Relaxed structures from a DFT study of Bi on Ge's site in GeSe (Pnma)

They can include metastable forms and reference structures, such as a clean host or a free molecule. Learned potentials proposed many of the starting structures, and made any amorphous part.

A periodic cell (BiGe23Se24, charge +1), relaxed in r2SCAN+rVV10:
48
Lattice="0 -3.7969 -9.0978 0 -11.3908 0 -10.9665 0 -4.5489" pbc="T T T"
Se -9.298 -8.52 -11.466
Se -9.303 -12.207 -11.396
Se -9.3 -4.82 -11.405
Ge -6.785 -12.284 -10.833
Ge -6.813 -8.469 -10.842
Ge -6.792 -4.697 -10.814
Ge -1.417 -12.352 -9.626
Ge -1.339 -8.562 -9.592
Ge -1.409 -4.773 -9.646
Se -7.137 -10.388 -9.173
Se -7.212 -6.601 -9.155
Se -7.173 -2.798 -9.161
Se -3.844 -12.382 -9.035
Se -3.808 -8.585 -9.022
Se -3.833 -4.802 -9.035
Ge -9.606 -10.413 -8.586
Ge -9.648 -2.84 -8.566
Ge -9.687 -6.632 -8.53
Ge -4.144 -2.91 -7.357
Ge -4.15 -10.482 -7.342
Ge -4.14 -6.712 -7.336
Se -9.268 -12.299 -6.898
Se -9.253 -8.54 -6.874
Se -9.298 -4.718 -6.887
Se -1.668 -10.467 -6.755
Se -1.653 -6.659 -6.761
Se -1.647 -2.872 -6.738
Ge -6.775 -12.306 -6.307
Ge -6.753 -8.456 -6.302
Ge -6.801 -4.686 -6.298
Ge -1.332 -12.339 -5.058
Ge -1.318 -8.56 -5.083
Ge -1.317 -4.777 -5.066
Se -7.097 -10.39 -4.632
Se -7.132 -6.586 -4.614
Se -7.143 -2.803 -4.62
Se -3.799 -12.399 -4.494
Se -3.793 -8.582 -4.498
Se -3.79 -4.784 -4.495
Bi -9.806 -10.417 -4.101
Ge -9.614 -6.578 -4.062
Ge -9.621 -2.877 -4.063
Ge -4.168 -10.499 -2.842
Ge -4.157 -6.692 -2.834
Ge -4.145 -2.909 -2.81
Se -1.701 -10.457 -2.217
Se -1.675 -6.679 -2.179
Se -1.66 -2.874 -2.19

A periodic cell (BiGe23Se24, charge -1), relaxed in r2SCAN+rVV10:
48
Lattice="0 -3.7969 -9.0978 0 -11.3908 0 -10.9665 0 -4.5489" pbc="T T T"
Ge -9.671 -6.239 -13.051
Ge -9.682 -10.465 -12.902
Se -9.277 -12.432 -11.43
Se -9.3 -8.54 -11.265
Ge -6.853 -12.325 -10.859
Se -9.305 -4.843 -10.942
Ge -6.819 -8.499 -10.841
Ge -6.805 -4.745 -10.706
Ge -1.53 -4.741 -9.698
Ge -1.267 -8.549 -9.589
Se -7.003 -10.406 -9.169
Se -7.053 -2.804 -9.07
Se -3.731 -12.371 -9.015
Se -3.749 -8.576 -8.991
Se -7.016 -6.687 -9.049
Se -3.883 -4.78 -8.985
Ge -9.497 -10.313 -8.842
Ge -9.548 -6.627 -8.779
Ge -9.55 -2.914 -8.668
Ge -4.121 -10.505 -7.348
Ge -4.158 -6.731 -7.288
Ge -4.119 -2.84 -7.309
Se -9.104 -12.237 -7.081
Se -9.328 -8.605 -6.928
Se -9.344 -4.749 -6.947
Se -1.651 -10.451 -6.674
Se -1.671 -6.636 -6.7
Se -1.636 -2.868 -6.71
Ge -6.62 -12.328 -6.276
Ge -6.91 -8.494 -6.288
Ge -6.936 -4.7 -6.223
Ge -1.313 -12.357 -5.01
Ge -1.341 -8.53 -5.003
Ge -1.378 -4.751 -5.008
Bi -9.77 -11.037 -4.619
Se -7.047 -10.453 -4.629
Se -7.255 -6.617 -4.574
Se -7.221 -2.755 -4.573
Se -3.831 -12.392 -4.508
Se -3.843 -8.56 -4.508
Se -3.864 -4.772 -4.499
Ge -4.249 -10.472 -2.854
Ge -4.21 -6.687 -2.81
Ge -4.235 -2.892 -2.815
Se -1.76 -10.442 -2.255
Se -1.711 -6.63 -2.189
Se -1.714 -2.861 -2.19
Ge -1.238 -8.543 -0.565

A periodic cell (BiGe23Se24, charge -3), relaxed in r2SCAN+rVV10:
48
Lattice="0 -3.7969 -9.0978 0 -11.3908 0 -10.9665 0 -4.5489" pbc="T T T"
Ge -9.779 -6.284 -12.961
Ge -9.631 -10.446 -12.859
Se -9.281 -8.452 -11.292
Se -9.13 -12.286 -11.226
Se -9.34 -4.847 -10.859
Ge -6.692 -12.226 -10.703
Ge -6.805 -8.453 -10.733
Ge -6.784 -4.72 -10.675
Se -3.553 -12.396 -9.056
Se -3.773 -8.635 -9.053
Se -3.914 -4.806 -9.084
Se -7.013 -10.31 -8.983
Se -7.05 -6.625 -8.969
Se -7.063 -2.779 -9.041
Ge -9.618 -6.515 -8.774
Ge -9.546 -10.376 -8.742
Ge -9.615 -2.731 -8.719
Ge -4.053 -10.616 -7.408
Ge -4.134 -6.723 -7.382
Ge -4.109 -2.818 -7.41
Se -9.265 -12.205 -6.963
Se -9.436 -4.641 -7.001
Se -9.358 -8.551 -6.852
Se -1.624 -2.94 -6.754
Se -1.584 -10.488 -6.676
Se -1.677 -6.7 -6.721
Ge -6.738 -12.226 -6.316
Ge -7.014 -4.619 -6.277
Ge -6.87 -8.479 -6.185
Ge -1.338 -12.402 -5
Ge -1.377 -8.576 -5.006
Ge -1.462 -4.811 -4.958
Se -4.004 -4.796 -4.672
Se -3.906 -12.397 -4.615
Se -7.048 -10.404 -4.597
Se -7.322 -2.682 -4.604
Se -3.889 -8.589 -4.532
Se -7.233 -6.529 -4.545
Bi -9.897 -10.867 -4.276
Ge -4.304 -2.934 -2.967
Ge -4.246 -10.517 -2.879
Ge -4.19 -6.67 -2.86
Se -1.719 -10.522 -2.353
Se -1.745 -6.616 -2.385
Se -1.813 -2.908 -2.368
Ge -0.475 -8.72 -0.796
Ge -1.346 -4.807 -0.708
Ge -1.458 -0.998 -0.706

A periodic cell (BiGe23Se24, charge -2, atomic moments summing to 0.6 μB), relaxed in r2SCAN+rVV10:
48
Lattice="0 -3.7969 -9.0978 0 -11.3908 0 -10.9665 0 -4.5489" pbc="T T T"
Ge -9.658 -10.449 -12.857
Ge -9.724 -6.345 -12.945
Se -9.189 -12.353 -11.321
Se -9.267 -8.487 -11.266
Se -9.289 -4.839 -10.915
Ge -6.75 -12.259 -10.769
Ge -6.777 -8.467 -10.753
Ge -6.759 -4.735 -10.676
Se -7.055 -2.776 -9.057
Se -3.498 -12.383 -9.042
Se -7.013 -10.344 -9.049
Se -3.763 -8.617 -9.014
Se -7.029 -6.65 -8.985
Se -3.909 -4.768 -9.035
Ge -9.535 -10.382 -8.809
Ge -9.597 -6.537 -8.794
Ge -9.591 -2.809 -8.731
Ge -4.043 -10.6 -7.388
Ge -4.089 -2.781 -7.374
Ge -4.134 -6.718 -7.346
Se -9.222 -12.226 -7.022
Se -9.415 -4.671 -6.991
Se -9.383 -8.565 -6.917
Se -1.587 -10.453 -6.659
Se -1.676 -6.658 -6.698
Se -1.626 -2.908 -6.717
Ge -6.716 -12.241 -6.308
Ge -6.995 -4.638 -6.278
Ge -6.927 -8.483 -6.215
Ge -1.339 -12.376 -4.993
Ge -1.385 -8.538 -4.988
Ge -1.444 -4.779 -4.954
Se -3.894 -12.378 -4.563
Se -7.111 -10.418 -4.611
Se -7.27 -6.551 -4.576
Se -3.972 -4.782 -4.602
Se -7.288 -2.703 -4.602
Se -3.895 -8.551 -4.525
Bi -9.91 -11.003 -4.441
Ge -4.249 -10.461 -2.87
Ge -4.324 -2.906 -2.918
Ge -4.209 -6.664 -2.819
Se -1.724 -10.482 -2.354
Se -1.741 -6.603 -2.327
Se -1.798 -2.885 -2.29
Ge -0.589 -8.655 -0.79
Ge -1.538 -0.964 -0.717
Ge -1.327 -4.8 -0.63

A periodic cell (BiGe23Se24, atomic moments summing to 0.6 μB), relaxed in r2SCAN+rVV10:
48
Lattice="0 -3.7969 -9.0978 0 -11.3908 0 -10.9665 0 -4.5489" pbc="T T T"
Se -9.302 -8.484 -11.455
Se -9.326 -4.751 -11.453
Se -9.336 -12.175 -11.312
Ge -6.82 -4.68 -10.85
Ge -6.818 -12.255 -10.834
Ge -6.816 -8.449 -10.828
Ge -1.456 -12.388 -9.644
Ge -1.344 -8.574 -9.649
Ge -1.413 -4.806 -9.636
Se -7.214 -6.572 -9.159
Se -7.189 -2.795 -9.18
Se -7.111 -10.351 -9.137
Se -3.888 -4.819 -9.057
Se -3.879 -12.415 -9.04
Se -3.808 -8.609 -9.044
Ge -9.589 -10.397 -8.587
Ge -9.67 -2.824 -8.581
Ge -9.68 -6.62 -8.513
Ge -4.143 -6.726 -7.359
Ge -4.189 -2.953 -7.355
Ge -4.146 -10.501 -7.347
Se -9.259 -12.288 -6.906
Se -9.312 -4.697 -6.88
Se -1.646 -10.502 -6.771
Se -9.224 -8.509 -6.849
Se -1.646 -6.692 -6.803
Se -1.66 -2.889 -6.767
Ge -6.74 -12.297 -6.321
Ge -6.719 -8.468 -6.258
Ge -6.81 -4.69 -6.278
Ge -1.316 -12.372 -5.064
Ge -1.294 -8.586 -5.117
Ge -1.311 -4.797 -5.107
Se -7.065 -10.411 -4.633
Se -7.127 -6.571 -4.564
Se -3.806 -4.824 -4.557
Se -7.147 -2.79 -4.623
Se -3.817 -12.411 -4.544
Se -3.781 -8.607 -4.533
Bi -9.889 -10.361 -4.194
Ge -9.628 -2.836 -4.066
Ge -9.615 -6.59 -4.006
Ge -4.214 -10.523 -2.874
Ge -4.172 -6.718 -2.882
Ge -4.176 -2.937 -2.875
Se -1.694 -2.904 -2.253
Se -1.729 -10.501 -2.214
Se -1.682 -6.713 -2.209

A periodic cell (BiGe23Se24, charge -1), relaxed in r2SCAN+rVV10:
48
Lattice="0 -3.7969 -9.0978 0 -11.3908 0 -10.9665 0 -4.5489" pbc="T T T"
Ge -9.767 -6.688 -12.911
Se -9.15 -12.177 -11.386
Se -9.207 -8.621 -11.403
Ge -7.257 -4.452 -11.183
Se -9.685 -5.089 -10.965
Ge -6.708 -12.223 -10.699
Ge -6.744 -8.39 -10.687
Ge -1.301 -12.407 -9.575
Ge -1.287 -8.555 -9.583
Ge -1.363 -4.785 -9.535
Se -7.215 -2.816 -9.209
Se -7.155 -6.563 -9.058
Se -3.785 -12.403 -9.025
Se -7.067 -10.357 -9.001
Se -3.771 -8.602 -9.035
Se -3.845 -4.796 -9.026
Ge -9.623 -6.687 -8.605
Ge -9.67 -2.794 -8.576
Ge -9.569 -10.389 -8.516
Ge -4.22 -6.735 -7.365
Ge -4.043 -10.502 -7.338
Ge -4.165 -2.905 -7.328
Se -9.303 -12.312 -6.865
Se -9.385 -4.706 -6.924
Se -1.564 -10.476 -6.747
Se -9.319 -8.603 -6.741
Ge -6.825 -8.242 -6.713
Se -1.751 -6.679 -6.7
Se -1.669 -2.899 -6.736
Ge -6.802 -12.382 -6.426
Ge -6.941 -4.553 -6.252
Ge -1.277 -12.395 -5.069
Se -6.613 -10.269 -5.115
Ge -1.217 -8.564 -5.055
Ge -1.38 -4.763 -5.024
Se -7.089 -6.562 -4.716
Se -3.742 -12.413 -4.481
Se -3.859 -4.785 -4.455
Se -7.283 -2.705 -4.516
Se -3.688 -8.591 -4.447
Ge -9.513 -6.634 -4.068
Bi -9.012 -10.582 -3.907
Ge -4.135 -10.513 -2.823
Ge -4.11 -6.721 -2.786
Ge -4.17 -2.897 -2.773
Se -1.658 -10.5 -2.16
Se -1.646 -6.685 -2.133
Se -1.676 -2.864 -2.147

A periodic cell (BiGe23Se24, charge -2, atomic moments summing to 0.6 μB), relaxed in r2SCAN+rVV10:
48
Lattice="0 -3.7969 -9.0978 0 -11.3908 0 -10.9665 0 -4.5489" pbc="T T T"
Ge -9.661 -6.19 -13.037
Ge -9.613 -10.461 -12.866
Se -9.194 -12.415 -11.368
Se -9.239 -8.537 -11.244
Se -9.269 -4.848 -10.899
Ge -6.766 -12.323 -10.792
Ge -6.765 -8.508 -10.781
Ge -6.739 -4.751 -10.675
Ge -1.452 -4.809 -9.679
Se -6.948 -10.4 -9.092
Se -3.686 -12.413 -9.002
Se -3.718 -8.614 -9.016
Se -6.988 -6.678 -9.01
Se -3.88 -4.8 -8.982
Se -7.021 -2.813 -9.031
Ge -9.466 -10.314 -8.778
Ge -9.529 -6.611 -8.762
Ge -9.546 -2.881 -8.659
Ge -4.066 -10.535 -7.342
Ge -4.139 -6.75 -7.31
Ge -4.102 -2.877 -7.293
Se -9.119 -12.229 -7.019
Se -9.285 -8.593 -6.869
Se -9.334 -4.733 -6.937
Se -1.584 -10.492 -6.669
Se -1.646 -6.687 -6.715
Se -1.598 -2.922 -6.697
Ge -6.605 -12.305 -6.274
Ge -6.851 -8.509 -6.248
Ge -6.916 -4.683 -6.207
Ge -1.245 -12.396 -4.994
Ge -1.29 -8.565 -5.011
Ge -1.351 -4.803 -4.999
Se -6.955 -10.457 -4.612
Se -7.198 -2.735 -4.558
Se -3.779 -12.415 -4.508
Bi -9.788 -10.969 -4.546
Se -3.799 -8.609 -4.504
Se -7.191 -6.603 -4.545
Se -3.862 -4.819 -4.533
Ge -4.218 -10.504 -2.839
Ge -4.17 -6.721 -2.82
Ge -4.199 -2.929 -2.834
Se -1.711 -10.503 -2.23
Se -1.672 -6.683 -2.199
Se -1.673 -2.924 -2.25
Ge -1.173 -8.61 -0.56
Ge -1.236 -4.781 -0.532

A periodic cell (BiGe23Se24, charge -1), relaxed in r2SCAN+rVV10 with forces of up to 0.16 eV/Å left:
48
Lattice="0 -3.7969 -9.0978 0 -11.3908 0 -10.9665 0 -4.5489" pbc="T T T"
Ge -9.674 -6.381 -13.012
Ge -9.699 -10.464 -12.859
Se -9.275 -12.392 -11.364
Se -9.305 -8.533 -11.235
Se -9.312 -4.833 -10.993
Ge -6.839 -12.283 -10.839
Ge -6.81 -8.478 -10.818
Ge -6.823 -4.737 -10.705
Se -7.001 -10.371 -9.134
Se -7.065 -2.784 -9.083
Se -3.556 -12.351 -9.04
Se -3.744 -8.571 -9.005
Se -7.035 -6.676 -9.033
Se -3.9 -4.749 -9.01
Ge -9.511 -10.361 -8.93
Ge -9.573 -6.608 -8.753
Ge -9.565 -2.895 -8.669
Ge -4.085 -10.534 -7.388
Ge -4.101 -2.761 -7.362
Ge -4.132 -6.709 -7.312
Se -9.108 -12.215 -7.117
Se -9.399 -8.6 -6.955
Se -9.357 -4.731 -6.948
Se -1.638 -10.424 -6.655
Se -1.67 -6.622 -6.692
Se -1.645 -2.854 -6.716
Ge -6.611 -12.273 -6.251
Ge -6.975 -8.491 -6.238
Ge -6.938 -4.682 -6.239
Ge -1.346 -12.343 -5.006
Ge -1.367 -8.508 -4.987
Ge -1.401 -4.723 -4.993
Bi -9.855 -11.173 -4.618
Se -7.124 -10.436 -4.603
Se -7.296 -6.588 -4.566
Se -7.226 -2.741 -4.586
Se -3.877 -12.372 -4.521
Se -3.867 -8.504 -4.521
Se -3.898 -4.782 -4.512
Ge -4.25 -10.42 -2.876
Ge -4.183 -6.671 -2.768
Ge -4.277 -2.895 -2.849
Se -1.754 -10.444 -2.342
Se -1.677 -6.595 -2.247
Se -1.748 -2.852 -2.213
Ge -0.874 -8.557 -0.724
Ge -1.583 -0.916 -0.686
Ge -1.272 -4.757 -0.528

A periodic cell (BiGe23Se24, charge -3), relaxed in r2SCAN+rVV10:
48
Lattice="0 -3.7969 -9.0978 0 -11.3908 0 -10.9665 0 -4.5489" pbc="T T T"
Ge -9.72 -6.141 -13.058
Ge -9.624 -10.45 -12.868
Se -9.189 -12.383 -11.346
Se -9.264 -8.518 -11.257
Se -9.325 -4.83 -10.907
Ge -6.758 -12.304 -10.772
Ge -6.79 -8.491 -10.774
Ge -6.768 -4.724 -10.684
Ge -1.467 -4.836 -9.673
Se -6.952 -10.372 -9.07
Se -3.762 -8.601 -9.079
Se -3.747 -12.412 -9.016
Se -7.039 -6.648 -9.019
Se -3.966 -4.767 -8.998
Se -7.064 -2.799 -9.027
Ge -9.497 -10.295 -8.786
Ge -9.583 -6.591 -8.773
Ge -9.617 -2.821 -8.686
Ge -4.098 -10.508 -7.377
Ge -4.195 -6.722 -7.355
Ge -4.194 -2.861 -7.289
Se -9.178 -12.189 -7.01
Se -9.393 -4.698 -6.973
Se -9.307 -8.569 -6.87
Se -1.698 -6.695 -6.76
Se -1.609 -10.496 -6.691
Se -1.654 -2.914 -6.715
Ge -6.628 -12.25 -6.282
Ge -6.864 -8.51 -6.245
Ge -6.97 -4.646 -6.23
Ge -1.271 -12.395 -4.99
Ge -1.325 -8.555 -5.049
Ge -1.407 -4.797 -5.02
Se -6.92 -10.431 -4.612
Se -7.206 -6.572 -4.554
Se -3.937 -4.83 -4.599
Se -7.243 -2.695 -4.576
Se -3.813 -12.395 -4.529
Bi -9.883 -10.922 -4.53
Se -3.83 -8.606 -4.526
Ge -4.205 -6.708 -2.859
Ge -4.216 -2.934 -2.875
Ge -4.279 -10.486 -2.847
Se -1.692 -2.955 -2.358
Se -1.759 -10.521 -2.222
Se -1.711 -6.701 -2.234
Ge -1.225 -8.64 -0.561
Ge -1.276 -4.77 -0.606

A periodic cell (BiGe47Se48, atomic moments summing to 0.6 μB), relaxed in r2SCAN+rVV10:
96
Lattice="-10.9665 0 9.0978 10.9665 0 9.0978 0 11.3908 9.0978" pbc="T T T"
Se -1.639 0.945 2.349
Ge -1.369 2.857 4.045
Se 3.863 0.97 4.535
Ge 1.356 0.969 5.076
Ge 1.351 4.773 5.085
Ge -4.128 0.947 6.306
Se 1.599 2.87 6.789
Se 1.619 6.677 6.825
Se -1.625 0.949 6.874
Se -1.63 4.75 6.869
Ge 4.103 2.875 7.352
Ge -1.357 2.853 8.571
Ge -1.356 6.646 8.57
Se -7.063 0.963 9.042
Se 3.852 0.974 9.057
Se -3.87 2.847 9.143
Se 3.857 4.765 9.067
Se -3.87 6.652 9.14
Se 7.052 2.846 9.159
Bi -9.837 1.08 9.46
Ge 1.35 0.967 9.635
Ge 1.352 4.758 9.634
Ge 1.359 8.566 9.664
Ge -4.138 4.751 10.844
Ge 6.809 0.934 10.865
Ge -4.128 0.951 10.855
Ge 6.819 4.758 10.867
Ge -4.142 8.533 10.86
Se 1.61 2.862 11.345
Se 1.622 6.651 11.343
Se -1.623 0.949 11.428
Se -1.63 4.747 11.418
Se -1.623 8.546 11.409
Se 1.605 10.41 11.421
Se -9.411 2.97 11.529
Ge -6.877 2.888 11.944
Ge 4.119 2.881 11.9
Ge -6.832 6.677 11.929
Ge 4.129 6.67 11.918
Ge 4.113 10.446 11.936
Ge -1.371 2.848 13.125
Ge -1.352 6.647 13.114
Ge -1.353 10.414 13.144
Se 3.879 0.975 13.604
Se 3.854 4.767 13.616
Se 3.876 8.545 13.65
Se -7.112 8.57 13.633
Se -3.884 2.849 13.682
Se 7.086 2.851 13.701
Se -7.097 4.789 13.653
Se -3.859 6.643 13.704
Se 7.097 6.64 13.692
Se -3.863 10.434 13.702
Ge 1.382 0.975 14.137
Ge 1.348 4.783 14.171
Ge 1.359 8.56 14.182
Ge -4.173 0.935 15.37
Ge -4.149 4.743 15.395
Ge 6.824 4.748 15.406
Ge -4.125 8.539 15.411
Ge 6.838 8.54 15.389
Se 1.643 2.852 15.871
Se 1.613 6.653 15.902
Se 9.354 8.535 15.941
Se 1.61 10.453 15.887
Se -1.665 0.93 15.961
Se -1.629 4.741 15.984
Se -1.616 8.536 15.984
Ge 4.163 2.886 16.463
Ge 4.113 6.649 16.48
Ge -6.847 6.679 16.472
Ge -6.791 10.44 16.459
Ge 4.113 10.453 16.456
Ge -1.461 2.844 17.64
Ge -1.362 6.649 17.703
Ge -1.355 10.441 17.684
Ge 9.558 10.398 17.686
Se 3.847 4.75 18.198
Se -3.872 6.643 18.248
Se -7.097 8.571 18.192
Se 3.862 8.563 18.172
Se -3.864 10.444 18.249
Se 7.054 10.441 18.258
Ge 1.358 8.572 18.741
Ge 1.339 4.781 18.797
Ge -4.135 8.546 19.952
Se 1.623 10.463 20.442
Se -1.64 4.743 20.518
Se 1.622 6.697 20.466
Se -1.623 8.542 20.511
Ge 4.13 10.452 21.011
Ge -1.362 6.652 22.225
Ge -1.365 10.433 22.229
Se -3.879 10.433 22.774
Ge 1.341 8.557 23.309
Se 1.654 10.491 24.987

A periodic cell (BiGe47Se48, charge +1), relaxed in r2SCAN+rVV10:
96
Lattice="-10.9665 0 9.0978 10.9665 0 9.0978 0 11.3908 9.0978" pbc="T T T"
Se -1.62 0.939 2.343
Ge -1.36 2.863 4.034
Se 3.848 0.958 4.495
Ge 1.345 0.958 5.08
Ge 1.345 4.761 5.099
Ge -4.118 0.941 6.294
Se 1.617 2.851 6.779
Se 1.628 6.654 6.797
Se -1.623 0.939 6.862
Se -1.622 4.743 6.871
Ge 4.119 2.854 7.349
Ge -1.352 2.837 8.565
Ge -1.362 6.63 8.584
Se -7.07 0.959 9.046
Se 3.861 0.958 9.054
Se -3.854 2.837 9.144
Se 7.082 2.844 9.141
Se 3.856 4.742 9.055
Se -3.863 6.635 9.14
Bi -9.802 0.96 9.585
Ge 1.359 0.959 9.635
Ge 1.355 4.727 9.629
Ge 1.362 8.473 9.619
Ge -4.111 0.94 10.848
Ge 6.835 0.939 10.841
Ge -4.129 4.734 10.841
Ge 6.828 4.749 10.853
Ge -4.136 8.516 10.852
Se 1.626 2.849 11.341
Se 1.631 6.616 11.335
Se -1.618 0.94 11.416
Se -9.36 2.981 11.392
Se -1.629 4.734 11.41
Se -1.633 8.531 11.413
Se 1.608 10.331 11.394
Ge -6.819 2.87 11.914
Ge 4.124 2.86 11.914
Ge 4.136 6.642 11.918
Ge -6.832 6.67 11.918
Ge 4.149 10.438 11.916
Ge -1.367 2.838 13.115
Ge -1.356 6.631 13.108
Ge -1.36 10.409 13.136
Se 3.866 0.958 13.615
Se 3.848 4.749 13.624
Se -7.112 4.763 13.612
Se 3.856 8.542 13.614
Se -7.116 8.558 13.626
Se -3.876 2.846 13.67
Se 7.111 2.842 13.69
Se -3.856 6.638 13.69
Se 7.11 6.636 13.69
Se -3.857 10.433 13.69
Ge 1.374 0.961 14.175
Ge 1.345 4.768 14.197
Ge 1.346 8.549 14.198
Ge -4.181 0.938 15.352
Ge -4.146 4.737 15.378
Ge 6.846 4.738 15.396
Ge -4.121 8.532 15.393
Ge 6.821 8.533 15.378
Se -1.674 0.94 15.938
Se 1.655 2.848 15.896
Se 1.627 6.655 15.897
Se 1.62 10.458 15.878
Se -1.634 4.737 15.97
Se -1.623 8.529 15.971
Se 9.334 8.534 15.968
Ge 4.123 10.459 16.444
Ge 4.167 2.888 16.454
Ge -6.829 6.641 16.458
Ge 4.136 6.671 16.456
Ge -6.798 10.426 16.454
Ge -1.435 2.847 17.63
Ge 9.534 10.423 17.633
Ge -1.367 6.642 17.684
Ge -1.355 10.433 17.667
Se 3.866 4.773 18.163
Se -3.867 6.637 18.239
Se -7.101 8.536 18.163
Se 3.86 8.567 18.151
Se -3.858 10.438 18.241
Se 7.083 10.428 18.24
Ge 1.362 4.84 18.714
Ge 1.359 8.585 18.726
Ge -4.13 8.536 19.938
Se 1.63 6.694 20.431
Se 1.631 10.462 20.439
Se -1.635 4.741 20.509
Se -1.63 8.536 20.508
Ge 4.129 10.45 21.013
Ge -1.357 6.641 22.205
Ge -1.368 10.431 22.214
Se -3.877 10.427 22.766
Ge 1.347 8.544 23.294
Se 1.656 10.464 24.993

A periodic cell (BiGe47Se48, charge -1), relaxed in r2SCAN+rVV10:
96
Lattice="-10.9665 0 9.0978 10.9665 0 9.0978 0 11.3908 9.0978" pbc="T T T"
Se -1.616 0.933 2.348
Ge -1.277 2.847 4.024
Se 3.909 0.956 4.601
Ge 1.402 0.957 5.092
Ge 1.412 4.732 5.052
Ge -4.092 0.942 6.3
Se 1.644 2.874 6.807
Se 1.644 6.68 6.769
Se -1.597 0.932 6.893
Se -1.581 4.739 6.904
Ge 4.128 2.891 7.376
Ge -1.318 2.831 8.597
Ge -1.298 6.632 8.623
Se -7.035 0.881 9.016
Se 3.89 0.947 9.046
Se 3.874 4.794 9.087
Se -3.825 2.829 9.155
Se 7.129 2.832 9.162
Se -3.824 6.632 9.155
Bi -9.758 0.319 9.33
Ge 1.401 0.955 9.612
Ge 1.367 8.832 9.597
Ge 1.381 4.816 9.735
Ge -4.1 0.935 10.859
Ge 6.854 0.97 10.88
Ge -4.115 4.731 10.851
Ge 6.85 4.734 10.854
Ge -4.117 8.502 10.873
Se 1.678 2.83 11.325
Se -1.592 0.936 11.42
Se -1.599 4.735 11.405
Se -1.619 8.542 11.413
Se -9.332 2.837 11.455
Se 1.651 6.587 11.49
Se 1.556 10.303 11.772
Ge -6.895 2.854 11.945
Ge 4.188 2.87 11.869
Ge -6.799 6.604 11.889
Ge 4.108 6.599 11.956
Ge 4.076 10.412 12.022
Ge -1.319 2.84 13.116
Ge -1.29 6.63 13.106
Ge -1.342 10.422 13.143
Se 3.95 0.949 13.525
Se -7.05 8.522 13.55
Se 7.176 2.845 13.71
Se -3.83 2.85 13.664
Se 3.937 4.685 13.659
Se -7.044 4.779 13.664
Se -3.805 6.628 13.692
Se 7.167 6.622 13.709
Se 3.934 8.484 13.721
Se -3.846 10.421 13.709
Ge 1.457 0.981 14.023
Ge 1.42 4.736 14.144
Ge 1.413 8.5 14.17
Ge -4.158 0.957 15.343
Ge -4.097 4.734 15.39
Ge 6.888 4.732 15.422
Ge -4.1 8.515 15.401
Ge 6.855 8.52 15.388
Se 1.67 2.772 15.842
Se -1.658 0.947 15.932
Se 1.647 6.566 15.923
Se 1.625 10.42 15.889
Se -1.593 4.725 15.961
Se -1.601 8.524 15.984
Se 9.367 8.543 15.99
Ge 4.149 2.814 16.448
Ge -6.665 10.418 16.416
Ge 4.109 10.419 16.435
Ge 4.114 6.562 16.474
Ge -6.851 6.69 16.488
Ge 9.475 10.451 17.613
Ge -1.316 2.83 17.674
Ge -1.323 6.617 17.673
Ge -1.318 10.419 17.682
Se 3.88 8.506 18.144
Se 3.882 4.664 18.197
Se -3.832 6.625 18.244
Se -7.114 8.623 18.17
Se -3.822 10.421 18.253
Se 7.062 10.431 18.268
Ge 1.391 8.503 18.714
Ge 1.384 4.624 18.819
Ge -4.114 8.517 19.948
Se 1.667 6.625 20.425
Se 1.655 10.426 20.399
Se -1.601 4.734 20.512
Se -1.605 8.523 20.515
Ge 4.156 10.418 20.939
Ge -1.3 6.627 22.208
Ge -1.331 10.427 22.215
Se -3.84 10.418 22.773
Ge 1.418 8.483 23.171
Se 1.777 10.463 24.759

A periodic cell (BiGe23Se24, charge -1), relaxed in r2SCAN+rVV10 with forces of up to 0.16 eV/Å left:
48
Lattice="0 -3.7969 -9.0978 0 -11.3908 0 -10.9665 0 -4.5489" pbc="T T T"
Ge -9.726 -10.318 -13.088
Ge -9.692 -6.604 -13.036
Se -9.301 -12.24 -11.515
Se -9.347 -4.767 -11.379
Se -9.34 -8.516 -11.34
Ge -6.874 -4.808 -10.991
Ge -6.82 -12.256 -10.914
Ge -6.834 -8.484 -10.737
Ge -1.346 -12.347 -9.645
Ge -1.401 -8.572 -9.565
Ge -1.366 -4.81 -9.551
Se -7.081 -2.824 -9.316
Se -7.142 -10.457 -9.161
Ge -9.651 -6.453 -9.076
Se -3.852 -4.806 -9.058
Se -3.802 -12.386 -9.022
Se -3.901 -8.603 -9.021
Se -7.171 -6.762 -8.952
Ge -9.629 -10.511 -8.715
Ge -9.529 -2.756 -8.672
Se -9.79 -8.404 -7.369
Ge -4.296 -6.684 -7.378
Ge -4.169 -2.915 -7.367
Ge -4.219 -10.514 -7.337
Se -9.435 -4.709 -7.12
Se -9.116 -12.296 -6.889
Se -1.791 -6.665 -6.771
Se -1.68 -2.887 -6.781
Se -1.729 -10.472 -6.745
Ge -7.523 -8.649 -6.393
Ge -7 -4.772 -6.447
Ge -6.627 -12.432 -6.085
Ge -1.293 -12.383 -5.096
Ge -1.389 -8.53 -5.086
Ge -1.38 -4.783 -5.092
Se -7.361 -6.642 -4.808
Bi -9.251 -10.156 -4.611
Se -7.239 -2.996 -4.615
Se -3.827 -8.589 -4.489
Se -3.844 -4.785 -4.481
Se -3.753 -12.426 -4.436
Se -6.715 -10.83 -4.128
Ge -4.087 -10.497 -2.786
Ge -4.224 -6.702 -2.828
Ge -4.152 -2.924 -2.753
Se -1.621 -10.508 -2.181
Se -1.758 -6.646 -2.167
Se -1.667 -2.888 -2.156
